{"formula": "ordered In₀.₅Ga₀.₅N", "sg": "P4̄m2, No. 115", "xc": "PET-OMAD-S (machine-learned potential)", "Voigt–Reuss–Hill shear modulus [GPa]": 69.92, "Hill-averaged Young's modulus [GPa]": 181.8, "C11 [GPa]": 266.8, "C12 [GPa]": 61.66, "C13 [GPa]": 123.6, "C33 [GPa]": 216.5}
{"formula": "Al₂B₃N₂P₃", "sg": "Cm, No. 8", "xc": "MACE-MPA-0 (machine-learned potential)", "Voigt–Reuss–Hill shear modulus [GPa]": 34.51, "Hill-averaged Young's modulus [GPa]": 91.49}
{"formula": "CaVS₃", "sg": "P4mm, No. 99", "xc": "SevenNet-0 (machine-learned potential)", "remark": "doubtful: it relaxed to a cell whose proportions differ from the given one's by over 8%", "Voigt–Reuss–Hill shear modulus [GPa]": 11.79, "Hill-averaged Young's modulus [GPa]": 32.37, "C11 [GPa]": 66.19, "C12 [GPa]": 30.64, "C13 [GPa]": 28.13, "C33 [GPa]": 74.78}
{"formula": "InAlPSb", "sg": "P3m1", "xc": "MACE-MPA-0 (machine-learned potential)", "Voigt–Reuss–Hill shear modulus [GPa]": 21.63, "Hill-averaged Young's modulus [GPa]": 57.81, "C11 [GPa]": 83.50, "C12 [GPa]": 46.96, "C13 [GPa]": 39.87, "C33 [GPa]": 111.6}
{"formula": "MnCdPI", "sg": "P3m1, No. 156", "xc": "PET-OMat-S (machine-learned potential)", "Voigt–Reuss–Hill shear modulus [GPa]": 5.91, "Hill-averaged Young's modulus [GPa]": 16.89, "C11 [GPa]": 54.87, "C12 [GPa]": 36.00, "C13 [GPa]": 21.86, "C33 [GPa]": 85.98}
{"formula": "NaCdP", "sg": "P6₃mc, No. 186", "xc": "LDA", "Voigt–Reuss–Hill shear modulus [GPa]": 17.85, "Hill-averaged Young's modulus [GPa]": 46.00, "C11 [GPa]": 112.2, "C12 [GPa]": 46.13, "C13 [GPa]": 7.09, "C33 [GPa]": 39.89}
{"formula": "Hg₃SeTe₂", "sg": "P3m1, No. 156", "xc": "PBEsol", "remark": "doubtful", "Voigt–Reuss–Hill shear modulus [GPa]": 12.70, "Hill-averaged Young's modulus [GPa]": 34.78, "C11 [GPa]": 64.91, "C12 [GPa]": 37.53, "C13 [GPa]": 30.33, "C33 [GPa]": 73.02}
{"formula": "rock-salt LiCl", "sg": "Fm-3m", "xc": "PBE", "Voigt–Reuss–Hill shear modulus [GPa]": 20.44, "Hill-averaged Young's modulus [GPa]": 50.53, "C11 [GPa]": 52.22, "C12 [GPa]": 21.74, "C44 [GPa]": 24.88, "experiment": "shear modulus 19.3 GPa, Young's modulus 47.97 GPa (NaCl structure, polycrystal, 298 K, Voigt-Reuss-Hill average of single-crystal constants, from single-crystal elastic constants), C11 49.4 GPa (300 K), C12 23.8 GPa, C44 24.95 GPa (single crystal, 295 K)"}
{"formula": "YSc4N5", "sg": "Immm", "xc": "PET-MAD-S 1.6 (machine-learned potential)", "Voigt–Reuss–Hill shear modulus [GPa]": 152.2, "Hill-averaged Young's modulus [GPa]": 356.8, "Poisson's ratio (Voigt–Reuss–Hill average)": 0.172, "polycrystalline longitudinal sound velocity [km s⁻¹]": 9.042, "shear sound speed (polycrystalline) [km s⁻¹]": 5.692, "Debye temperature Θ_D from the average sound velocity [K]": 815.4}
{"formula": "ordered Sn₀.₂₅Si₀.₇₅", "sg": "P3m1, No. 156", "case": "at the lattice parameters of GeSi₃", "xc": "PET-MAD-S 1.6 (machine-learned potential)", "Voigt–Reuss–Hill shear modulus [GPa]": 37.89, "Hill-averaged Young's modulus [GPa]": 102.8, "C11 [GPa]": 172.4, "C12 [GPa]": 97.73, "C13 [GPa]": 78.23, "C33 [GPa]": 231.4}
{"formula": "HfSSe", "sg": "P3m1, No. 156", "xc": "PBE+D3(BJ)", "Voigt–Reuss–Hill shear modulus [GPa]": 22.48, "Hill-averaged Young's modulus [GPa]": 56.07, "C11 [GPa]": 127.1, "C12 [GPa]": 24.55, "C13 [GPa]": 9.84}
{"formula": "rock-salt ScAs", "xc": "PET-OMAD-S (machine-learned potential)", "Voigt–Reuss–Hill shear modulus [GPa]": 51.30, "Hill-averaged Young's modulus [GPa]": 129.1, "C11 [GPa]": 205.3, "C12 [GPa]": 30.86, "C44 [GPa]": 35.41, "Poisson's ratio (Voigt–Reuss–Hill average)": 0.258}